First-principles data

When neutral antisite Pt on the Ag sublattice in Cu3AgPt (R3m, No. 160) (supercell size: 35 atoms) is calculated with PBE, the density of electronic states g(E) within roughly 0.4 eV on either side of the Fermi level is 0.374 states/eV per atom.
When C on the N site in cubic Hf3N4 (1 of 16 replaced) is calculated with r²SCAN, the lattice parameter along the a axis is 6.693 Å, the ⟨d⟩ from the doped site to its 9 NNs is 2.411 Å and the volumetric strain based on volume per atom is 0.359 %.
When Sn substituting for Al (12-fold site) in Pt3Zn3Al2 (Pm) (1 in 8) is calculated with PET-OMAD-S (machine-learned potential), the substitution energy E_sub is 1.6 eV.
We ran HSE06 on GeCrTe3 (R-3, No. 148) and found that its magnetic moment is 0.6 μ_B/atom. Experimentally, it has a saturation moment per atom of 0.6 μB (layered van der Waals honeycomb, single crystal, 2 K, isothermal magnetization).
When Si on the As site (site 1 of 2) in Pd2As (P31m, No. 157) (1 of 9 replaced) is calculated with PBEsol, the substitution energy E_sub is -1.0 eV.
When α-TiCl3 (R-3, No. 148) is calculated with LDA, the density of electronic states g(E) within roughly 0.2 eV on either side of the Fermi level is 0.674 states/eV per atom, the spin polarization near the Fermi level is 94.52 % and the maximum site-projected spin moment is 0.782 Bohr magnetons.
When L12 Ni3Fe (Pm-3m) is calculated with WC (remark: doubtful), the Fermi velocity averaged over the Fermi surface is 2.941 10⁵ m/s.
We ran PBE+D3(BJ) on As on the S site in ordered AlSe0.75S0.25 (P3m1, No. 156) (doped with 25% arsenic) (remark: doubtful) and found that its net magnetic moment of the simulation cell (spin only) is 1 Bohr magnetons.
When trigonal Se (P3_221, No. 154) is calculated with r2SCAN+D3(BJ), the theoretical largest gap near EF is 0.664 eV and the theoretical gap between the highest occupied and lowest unoccupied levels is 0.664 eV. Measurements on it find a band gap of 1.8 eV (hexagonal selenium, quoted experimental value).
When Br on the S site in rock-salt BaS (Fm-3m, No. 225) (1 of 16 replaced) is calculated with PBEsol, the lattice parameter along the a axis is 6.366 Å, the ⟨d⟩ from the doped site to its 6 NNs is 3.309 Å and the volumetric strain based on volume per atom is 0.184 %.
When the (11-20) Al2GaIn2As5 surface (R3m, No. 160) (6.3 Å thick layer) is calculated with LDA (remark: doubtful: it includes the strain energy of another functional's geometry), the γ_surf is 0.8 J/m².
When ordered RbCl0.5I0.5 (P4/mmm, No. 123) is calculated with PET-OMat-S+D3(BJ) (machine-learned potential), the isotropic shear modulus μ (Hill approximation) is 7.63 GPa, the modulus of elasticity (Hill average) is 19.71 GPa, the elastic stiffness c11 is 36.74 GPa, the elastic stiffness c12 is 4.97 GPa, the elastic stiffness c13 is 5.88 GPa and the elastic stiffness c33 is 35.36 GPa.
We ran SevenNet-l3i5 (machine-learned potential) on ordered Sn0.5Si0.5C (P6_3mc, No. 186) and found that its elastic stiffness c44 is 80.47 GPa.
When honeycomb IrNa2O3 is calculated with PBE, the average distance from Ir to its 6 nearest neighbors is 2.064 Å.
When the (100) surface of LaRh2InSb (I4mm) (4.4 Å film) is calculated with PBEsol, the work function φ is 4.1 eV.
We ran r²SCAN on neutral antisite Pt on the Al sublattice (10-fold site) in Al4CuPt (R-3m, No. 166) (supercell size: 24 atoms) and found that its density of electronic states g(E) within roughly 0.4 eV on either side of the Fermi level is 0.341 states/eV per atom.